DFT results

According to DFT-r2SCAN, dolomite-type SrSn(BO3)2 in R-3 has a hydrogenic donor ionization energy ED of 185.3 meV, an effective Bohr radius of a hydrogenic donor of 4.8 Å and a static relative permittivity εr screening a point charge of 8.9.
According to DFT-r2SCAN, the (100) face of HfTa3C4 in Pm-3m, no. 221 has an E_ads(H) from r2SCAN of -0.053 eV.
At the DFT-r2SCAN level, IrBiSb in P21/c shows a bulk modulus B of 115 GPa.
At the DFT-r2SCAN level, CoRu3 in P-6m2, no. 187 shows an average energy of a set of vacancies of 2.39 eV.
At the DFT-PBEsol level, Nb5Te4 in I4/m, no. 87 shows a cell volume per atom of 21 Å^3/atom. In the lab, it shows a volume of 21.63 Å³/atom (diffraction).
According to DFT-r2SCAN, Dy2CuGe2O8 in Cm, no. 8 (remark: 4f moments left out) has a largest atomic magnetic moment of 0.65 μB, a μ0M of 0.00 T and an energy by which FM order is favored over the best competing order of -3 meV per magnetic atom.
According to DFT-r2SCAN, Ba2Ir2Sn in C2/c, no. 15 has a shear modulus μ of 28 GPa and an elastic modulus of 74 GPa.
At the DFT-r2SCAN level, the point defect Cu_i in cubic In2O3 shows a partial atomic volume of a single added Cu atom of 16.0 Å3 and a Cu-induced change in net cell magnetic moment (one atom added) of 0.00 μB.
At the r²SCAN+rVV10 level, SrAu3Si2 in Cmcm, no. 63 shows a shear modulus μ of 43 GPa and an elastic modulus of 113 GPa.
At the a learned potential, on slabs that it relaxed and DFT didn't level, In4AsTe3 in I4/mmm (face: (0 0 1)) shows a weighted surface energy ⟨γ⟩ from the Wulff construction (slabs optimised with an ML potential, not with DFT) of 0.41 J m-2, an area fraction of the dominant facet family in the Wulff shape (MLIP-relaxed slabs, no DFT relaxation) of 44 %, an equilibrium crystal shape (ECS) flatness (slabs relaxed by ML potential, not DFT) of 1, an elongation of the equilibrium crystal shape from slabs relaxed with a machine-learned potential rather than DFT of 1.07, a sphericity Ψ of the Wulff construction from slabs optimized with a machine-learned interatomic potential and not with DFT of 0.93 and a Wulff area fraction of {001} from slabs relaxed with a machine-learned potential and not with DFT of 14.5 %.
At the r²SCAN+U level, Li2CrO3 in C2/c shows a theoretical density of 3.19 g/cc and a signed distance to the hull of all other phases (positive above) of 3 meV per atom.
According to a fit to the RPA's screening (on r²SCAN's bands), chalcopyrite AgAlTe2 has an inverse screening length of 1.15 Å⁻¹.
According to DFT-r2SCAN, the (011) surface of RhGe in Pnma has a WF of 4.6 eV.
At the DFT-r2SCAN level, CdGaSbTe in R3m, no. 160 shows a formation energy per atom of -0.4 eV atom⁻¹.
According to the study of a defect in HSE06 (with r²SCAN+rVV10's lattice and size correction), the point defect Nb_C in C6O2F4 in P2_1/c, no. 14 has a HSE06 donor ionization energy of 1.59 eV, a HSE06 defect acceptor level above the VBM of 2.50 eV and a depth of the deepest CTL from the closest band edge (HSE06 hybrid functional) of 1.23 eV.
At the DFT-r2SCAN level, Re3Co in P6_3/mmc, no. 194 shows a formation energy per atom of 0.0 eV atom⁻¹.